Computed values

| Formula | Space group | Case | Functional | Remark | Result | expt. |
|---|---|---|---|---|---|---|
| hexagonal La2O3 | P-3m1 | +2% biaxial strain in the (0001) plane | GGA-PBE | without LO-TO splitting | top zone-centre optical mode 424 cm-1 | unstrained La2O3 (P-3m1): highest zone-centre phonon 408 cm⁻¹ (single crystal, Raman spectroscopy) |
| EuGe2-type BaSi2 | - | - | revPBE | - | N(E) within ~0.2 eV of EF 0.327 states/eV per atom; avg. Fermi velocity vF 5.603 10⁵ m/s | - |
| ordered Hf0.5Ti0.5C | R-3m | - | GGA-PBE | - | mean atomic volume 11 A^3/atom | - |
| Al3PAs2 | I-4m2 | - | MACE-MPA-0 (machine-learned potential) | - | B0 88 GPa | - |
| ordered GaP0.6As0.4 | R3m | - | PET-OMat-S (machine-learned potential) | - | elastic stiffness constant C44 39.53 GPa; VRH Poisson's ratio 0.232; HV (empirical estimate) 6.672 GPa; polycrystalline longitudinal sound velocity 5.327 km s⁻¹; speed of sound (shear waves, polycrystal) 3.146 km s⁻¹; Debye temperature from elastic constants 370.4 K | - |
| ordered Ba0.5Ca0.5GeO3 | P4/mmm | - | GGA-PBEsol | - | mass per unit volume 6.171 g/cc; average nearest-neighbor distance 2.053 Å; cell length a 3.839 Å; lattice constant c 7.644 Å; average Ge-site bond length (6 nearest neighbors) 1.917 Å | - |
| InAl2P2As | P3m1 | [1-100]–[11-20] shear strain: +1.12% | GGA-PBE | without LO-TO splitting | top zone-centre optical mode 409 cm-1 | - |
| ordered AgCl0.5Br0.5 | Fd-3m | - | PBE+D3(BJ) | doubtful: it includes the strain energy of another functional's geometry | ΔE vs. R-3m order 0.040 meV/atom | - |
| ordered YIn0.5Ga0.5O3 | P-6m2 | (0001) in-plane biaxial strain of +2% | PET-OMAD-S (machine-learned potential) | - | energy difference ΔE with respect to the unstrained lattice 6.751 meV/atom; average of the two in-plane principal stresses (tension taken as positive) 3.942 GPa | - |
| Ir15Al4 | P4/mmm | - | LAK | doubtful: it includes the strain energy of another functional's geometry | enthalpy of formation -0.2 eV atom⁻¹ | - |
| hcp Ag | - | - | r²SCAN | doubtful: it includes the strain energy of another functional's geometry | energy relative to the face-centred cubic (fcc) structure 4.60 meV/atom | - |
| Ba3Sn2Te7 | I4/mmm | 2 GPa | r²SCAN | doubtful | N(E) within ~0.4 eV of EF 0.280 states/eV per atom | - |